First-principles data

HSE06 with spin-orbit coupling where it matters, at 300 K run on chalcopyrite CuAlTe2 finished: density-of-states mass of the holes in HSE06 = 0.52 mₑ
r2SCAN+rVV10 run on chalcopyrite CaGeN2 finished: magnetic moment = 0.00 μB/atom
HSE06 run on Cu4ZrS4 (space group I-42m) finished: computed band gap = 1.64 eV
r2SCAN+rVV10 run on Ba3MgO4 (space group Pnma) finished: volume = 17.8 Å³/atom
r2SCAN run on NaTiO(BO3) (space group Pnma) finished: density = 3.42 g/cm³, cohesive energy = 6.07 eV/atom
r2SCANh run on ordered W0.5Mo0.5O2 (space group P-1) finished: computed band gap = 0.58 eV
r2SCAN+DMFT at 600 K with a fixed double counting, paramagnetic run on MnSn2 (space group I4/mcm), double counting: fixed, kelvin: 600 finished: paramagnet's gap by DMFT = 0.0 eV, paramagnet's largest lasting local moment along one axis by DMFT = 2.83 μB, largest instantaneous local moment along one axis by DMFT = 3.18 μB
r2SCAN+rVV10 run on Ag2HgSiTe3S (space group Cm), (001) surface finished: surface energy = 0.34 J/m2
r2SCANh run on Mg8Ga16Si8As31P (space group Cm) finished: formation energy = -0.45 eV/atom
r2SCAN run on YNi3Ge2 (space group P6/mmm) finished: mean surface energy of the equilibrium shape = 1.372 J/m², flatness of the equilibrium shape = 1, elongation of the equilibrium shape = 1.06, sphericity of the equilibrium shape = 0.94, formation energy of a 5 nm particle = -0.372 eV per atom
HSE06 run on CuHg2InTe4 (space group Pmn21) finished: computed least direct gap = 0.49 eV, computed band gap with spin-orbit coupling = 0.24 eV
r2SCAN run on Zr4TiSiSb2 (space group I4/mcm) finished: magnetic moment = 0.00 μB/atom
r2SCAN run on Ta3Fe8Ga (space group P3m1), Vac_Fe×, Fe-rich conditions finished: formation energy = 1.42 eV
r2SCAN+rVV10 run on zinc blende GaP finished: volume = 20.1 Å³/atom [experiment: volume = 20.24 Å³/atom (diffraction)]
r2SCAN run on RuTaO4 (space group C2/m), no spin finished: volume = 11.2 Å³/atom
RPA, on RPBE's structures run on NbNi4 (space group Imma), (001) slab finished: adsorption energy of CO in the RPA = -1.50 eV